DFT results

| compound | symmetry | measured | functional | result |
|---|---|---|---|---|
| ZnGa(CN2)N | P-421m | - | HSE06+D3 | magnetic moment 0.00 Bohr magnetons per atom |
| lepidocrocite (FeO(OH)) | Cmc21 | volume 9.31 Å³/atom (diffraction) | r²SCAN+U+rVV10 | cell volume per atom 9.2 Å³/atom |